Formula  Space group  Case  Functional  Remark  Calculated band gap [eV]  experiment
C$_2$H$_8$BrN  No. 12  -  HSE06+D3  -  6.2  -
Pd-In-Sn compound Pd$_{12}$InSn$_2$  No. 87  on the lattice of Ag12InSn2  WC  -  0.0  -
ZrPt$_2$S$_4$Se$_2$  No. 156  -  DFT-HSE06  -  0.9  -
Zr2TiGa3  P4/mmm  -  DFT-HSE06  -  0.0  -
strontium tantalum oxide (Sr$_6$TaO$_8$)  No. 225  -2% biaxial strain in the (001) plane  DFT-HSE06  -  0.0  -
CeIrAl4Si2  P4/mmm  -  rVV10  -  0.0  band gap 0 eV (a metal, no gap)
C$_2$H$_6$IP  No. 61  -  DD-PBE0+SOC  -  5.2  -
Sr$_4$Li$_3$AgTe$_4$F$_4$  No. 121  -3% uniaxial strain along [110], other dimensions held  DFT-HSE06  -  3.2  -
Ni-Zn compound NiZn$_{13}$  No. 12  -  HSEsol  -  0.0  -
Hf$_2$MnFeIr$_2$Al$_2$  No. 115  -  DFT-HSE06  -  0.0  -
La$_2$NAs  No. 123  -  DFT-HSE06  doubtful: the gap is so narrow that the bands may be crossed or inverted  0.1  -
HfSi$_3$C$_4$  No. 38  Amm2 order  GW (G₀W₀@r2SCAN)  -  1.7  -
GaSeBr$_7$  No. 7  +2% uniaxial strain along [100]  HSE06+D3(BJ)  -  3.1  -
scandium oxyiodide  No. 12  -3% biaxial strain in the (100) plane  HSE06+D3  -  3.0  -
AuZrPO$_5$  No. 15  on the lattice of AgZrPO5  mBJ  -  2.8  -
ordered Ba$_{0.5}$Ca$_{0.5}$HfO$_3$  No. 225  on the lattice of BaSrHf2O6  DFT-HSE06  -  5.2  -